We ran PBEsol on TaCo₆Ge₅ (space group Cmmm) and found that its mean density of states in a window of roughly ±0.4 eV centred on EF is 0.857 states/eV per atom, its spin polarisation in the vicinity of the Fermi level is -14.92 % and its largest single-site spin moment (m_max) is 0.455 μB.
We ran PBEsol+D3(BJ) on BaIn2O4 (space group I4/mmm) and found that its mean atomic volume is 14.6 Å³/atom. Experimentally, BaIn2O4 (P21/c) has a volume of 14.68 Å³/atom (diffraction).
We ran PET-OMat-S (machine-learned potential) on SrNi₂Ga₅ (space group Immm) and found that its E_form is -0.43 eV per atom.
We ran TM on ZrGeO4 (space group I41/a) and found that its average electron effective mass is 1.03 m_e.
We ran rev-vdW-DF2 on Mo₃SSe₅ (space group Cm) (+0.75% (001) biaxial strain) and found that its mean atomic volume is 20.3 Å³/atom.
When cadmium titanate (space group Pna2₁) (-2.25% (010) biaxial strain) is calculated with r²SCAN+rVV10, the theoretical lowest direct band-gap energy E_dir is 2.655 eV. In the lab, unstrained CdTiO3 (Pnma) shows a band gap of 2.8 eV (powder, diffuse reflectance).
When NpAu₂Si₂ (space group I4/mmm) is calculated with OFR2, the net spin moment is 0.78 μ_B/atom.
We ran PBEsol on α-lithium nitride (-1.2% (0001) biaxial strain) and found that its mh* (harmonic average over directions) is 1.348 m_e, its strain energy Es is 2.076 meV atom⁻¹ and its half-trace of the in-plane stress tensor (compression negative) is -2.052 GPa.